DFT results

tetragonal AgTaO<sub>3</sub>, with the lattice vectors of NaTaO<sub>3</sub>
functional: HSE06@PBE
theoretical bandgap: 3.53 eV

rhombohedral TiNb<sub>3</sub>WC<sub>5</sub> (R3m)
functional: PET-MAD-S 1.6 (machine-learned potential)
incompressibility: 264 GPa

In3AlP4 (Cm), on the lattice of Ga3AlP4
functional: HSE06@PBE
theoretical bandgap: 1.92 eV
experimental value: In3AlP4 (alloy, P63mc): band gap = 2.05 eV (nanostructure, 300 K, cathodoluminescence)

orthorhombic Sn<sub>4</sub>SiGe<sub>5</sub> (Imm2), (001) biaxial strain, ε<sub>∥</sub> = +3%, ε<sub>⊥</sub> = 0
functional: DFT (LDA)
density of electronic states g(E) within roughly 0.2 eV on either side of the Fermi level: 0.070 states/eV per atom
strain energy E<sub>s</sub>: 18.62 meV/atom
mean in-plane stress (negative in compression): 3.582 GPa

tetragonal Co<sub>3</sub>NiSi<sub>8</sub> (I4/mmm), (001) biaxial strain, ε = -2%
functional: DFT (PBE)
density of electronic states g(E) within roughly 0.4 eV on either side of the Fermi level: 0.265 states/eV per atom
strain energy E<sub>s</sub>: 6.976 meV/atom
mean in-plane stress (negative in compression): -4.123 GPa

rhombohedral SnSiC<sub>2</sub> (R3m)
functional: DFT (PBEsol)
electron effective mass: 0.31 m_0

TiMoSi4 (Amm2), +0.8% uniaxial strain along [100]
functional: DFT (PBEsol)
volume per atom: 13.8 Å³/atom

tetragonal Ti<sub>4</sub>O<sub>5</sub> (I4/m), pressurized to 6 GPa
functional: DFT (PBE)
volume per atom: 9.9 Å³/atom